DFT results

In4AlPAs4 in Cm, -3% biaxial strain in the (010) plane
functional: r2SCAN meta-GGA
longest distance from As to its first shell of neighbours: 2.610 Å
strain normal to the (010) plane: 2.235 %

Rh2NiCu2Al5 in C2/m
functional: DFT (PBEsol)
formation energy: -0.58 eV per atom

rhombohedral KRbCu2O3 in R-3m, cell parameters taken from KRbSn2O3
functional: DFT (PBE)
density of states within about 0.2 eV of the Fermi level: 0.521 states/eV per atom

BaCdBiF in P4/nmm, -1% uniaxial strain along [001]
functional: DFT (PBE)
volume: 27.5 Å³ per atom

TaNbP2 in Imm2, Imm2 order with 17% unlike pairs
functional: PET-OMat-S+D3(BJ) (machine-learned potential)
volume: 15.5 Å³ per atom

tetragonal ZrGeO4 (zirconium germanate) in I-4m2, at a pressure of 4 GPa
functional: HSE06@PBE
theoretical smallest direct gap: 5.304 eV

trigonal Ga3P2As in P3m1, +1.6% isotropic strain within the (0001) plane
functional: HSE06@PBE
theoretical smallest direct gap: 1.847 eV

TiVI6 in P-31m, +1% uniaxial strain along [0001]
functional: DFT (PBE)
density of states within about 0.2 eV of the Fermi level: 0.558 states/eV per atom
spin polarisation near the Fermi level: 53.38 %
largest spin moment on one atom: 2.078 μB

CdI2-type tin diselenide, +2% isotropic strain within the (0001) plane
functional: LDA (VWN)
remark: doubtful: the gap is so narrow that the bands may be crossed or inverted
theoretical band gap: 0.03 eV
expt.: unstrained SnSe2 (P-3m1): band gap 1.0 eV

CuAu-I ordered InGaAs2 in P-4m2
functional: DFT (PBEsol)
energy relative to the P3m1 structure: -19.38 meV/atom

B2 TiRu in Pm-3m, under uniaxial strain of +3% in the [001] direction, other dimensions fixed
functional: DFT (PBE)
remark: without LO-TO splitting
highest zone-center phonon frequency: 205 cm⁻¹

cubic perovskite lead metastannate, relaxed at 4 GPa from Pm-3m
functional: HSE06 hybrid DFT
theoretical band gap: 3.46 eV
expt.: PbSnO3 (Fd-3m) at ambient pressure: band gap 2.8 eV (powder, UV-vis diffuse reflectance)

tetragonal KC in I4_1/acd
functional: DFT-LDA
volume: 24.2 Å³ per atom
expt.: volume 26.00 Å³/atom (diffraction)

rock-salt PbTe in Fm-3m
functional: PET-OMAD-S (machine-learned potential)
shear modulus (Hill average): 19.85 GPa
Young's modulus (Hill average): 50.99 GPa
Poisson's ratio (Hill average): 0.284
longitudinal speed of sound in a polycrystal: 2.813 km/s
transverse speed of sound in a polycrystal: 1.544 km/s
elastic Debye temperature: 159.2 K
expt.: shear modulus 21.1 GPa (300 K, ultrasonic pulse-echo), Young's modulus 58 GPa, Poisson's ratio 0.26, longitudinal speed of sound 2910 m/s (300 K, ultrasonic pulse-echo), transverse speed of sound 1.61 km/s (300 K, ultrasonic pulse-echo), Debye temperature 125 K (cubic, single crystal)

tetragonal Co6CuAl in P4/mmm
functional: DFT (PBEsol)
volume: 10.8 Å³ per atom

orthorhombic InAlAsP in Pmm2, cell parameters taken from InGaAsP
functional: DFT (PBEsol)
bulk modulus: 71 GPa

In3AlGa2Se6, ultrathin sheet
functional: rVV10
hole mass (harmonic mean over directions): 2.344 m_e

monoclinic Ti4Si3Ge in P2/m
functional: DFT (PBE)
volume: 15.1 Å³ per atom

CoPtSi4 in P4/mmm
functional: optB88-vdW
formation energy: -0.35 eV per atom

orthorhombic Au4PbGeP4 in Amm2
functional: r²SCAN+SOC
theoretical band gap: 0.00 eV

tetragonal Cd2HgSeTe2 in I-4m2
functional: DFT (PBEsol)
remark: doubtful
elastic constant C44: 19.55 GPa
Poisson's ratio (Hill average): 0.367
longitudinal speed of sound in a polycrystal: 3.092 km/s
transverse speed of sound in a polycrystal: 1.417 km/s
elastic Debye temperature: 149.3 K

wurtzite GaP in P63mc, +1.6% biaxial strain in the (10-10) plane, other dimensions held
functional: DFT (PBE)
mean distance to the nearest neighbour: 2.396 Å
shortest distance from Ga to its first shell of neighbours: 2.396 Å
longest distance from Ga to its first shell of neighbours: 2.426 Å

cubic K2MoCl6 (potassium hexachloromolybdate(IV)) in Fm-3m, +1.5% isotropic strain within the (111) plane
functional: DFT (PBEsol)
density of states within about 0.2 eV of the Fermi level: 0.558 states/eV per atom
spin polarisation near the Fermi level: 100 %
largest spin moment on one atom: 1.562 μB
energy relative to the unstrained cell: 0.339 meV/atom
mean in-plane stress, positive in tension: 0.458 GPa

orthorhombic NiSi (nickel monosilicide) in Pmmn, uniaxially strained by -0.75% along [100]
functional: PET-OMat-S (machine-learned potential)
remark: without LO-TO splitting
highest zone-center phonon frequency: 423 cm⁻¹
expt.: NiSi (Pnma): highest zone-centre phonon 398 cm⁻¹ (film, Raman scattering at room temperature)

orthorhombic NaLiFe2F6 in Amm2
functional: DFT (PBEsol)
lattice constant a: 7.400 Å
lattice constant b: 2.833 Å
lattice constant c: 10.18 Å
density: 3.979 g/cm³
mean distance to the nearest neighbour: 2.072 Å
shortest distance from F to its first shell of neighbours: 2.024 Å

rhombohedral GaS (gallium(II) sulfide) in R-3m
functional: GW (G₀W₀@PBE)
theoretical band gap: 2.40 eV
expt.: GaS (3-layer polytype, R-3m): band gap 2.55 eV (film, room-temperature photoluminescence)

GeSb2S4, ultrathin sheet, biaxial strain ε∥ = -0.5%
functional: DFT (PBEsol)
mean distance to the nearest neighbour: 2.630 Å
height between the outermost atoms: 9.864 Å
shortest distance from Sb to its first shell of neighbours: 2.634 Å
longest distance from Sb to its first shell of neighbours: 2.856 Å

tetragonal Al2AsP in P-4m2
functional: DFT (PBE)
volume: 22.2 Å³ per atom

InGaS3 in R32, +0.8% biaxial strain in the (0001) plane
functional: SevenNet-l3i5 (machine-learned potential)
energy relative to the unstrained cell: 1.304 meV/atom
mean in-plane stress, positive in tension: 1.230 GPa

orthorhombic GeSi3O8 in Cmmm
functional: rSCAN
volume: 8.2 Å³ per atom

delafossite AuAlO2 in R-3m
functional: DFT (PBEsol)
lattice constant a: 2.834 Å
lattice constant c: 18.64 Å
density: 9.832 g/cm³
mean distance to the nearest neighbour: 2.100 Å

2H-SiC in P63mc, -0.5% uniaxial strain along [0001]
functional: HSE06@PBE
theoretical band gap: 3.25 eV
expt.: unstrained SiC (2H, P63mc): band gap 3.2 eV